rigid-ion Morse (force field) run on rhombohedral MgTiO3 (R-3, #148), same cell size and shape as MgSiO3 finished: Hill shear modulus = 117.1 GPa, Hill Young's modulus EH = 311.6 GPa, C11 = 495.1 GPa, C12 = 254.8 GPa, C13 = 209.2 GPa, C33 = 443.1 GPa
optB88-vdW run on tetragonal TiO2 (P4_2/nmc, #137), same cell size and shape as HfO2 finished: theoretical direct gap Eg,dir = 2.158 eV; vs measured: unstrained TiO2 (anatase, I41/amd): smallest direct gap 3.5 eV
DFT-PBEsol run on monoclinic Re2N3F3 (C2, #5), uniaxially strained by -0.75% along [001] finished: strain energy per atom = 0.378 meV atom⁻¹, uniaxial stress σ (positive in tension) = -1.015 GPa
PBE+U run on hexagonal CsFeAs3O9 (P-6c2, #188) finished: mean atomic volume = 17.1 Å³ per atom
MACE-MPA-0+D3(BJ) (machine-learned potential) run on rhombohedral InSbSe2Te (R3m, #160), -2% biaxial strain parallel to (0001) finished: lowest zone-center optical phonon frequency (negative if imaginary) = 45.11 1/cm
optB88-vdW run on hexagonal Mg14ZnSb (P-6m2, #187) finished: theoretical bandgap = 0.00 eV
DFT-PBEsol run on WSiC2 (P3m1) finished: mean atomic volume = 11.4 Å³ per atom
DFT (LDA) run on orthorhombic NiSi (Pnma, #62), -1% biaxial strain parallel to (100) finished: mean atomic volume = 11.4 Å³ per atom; vs measured: unstrained NiSi (Pnma): volume 12.15 Å³/atom (diffraction)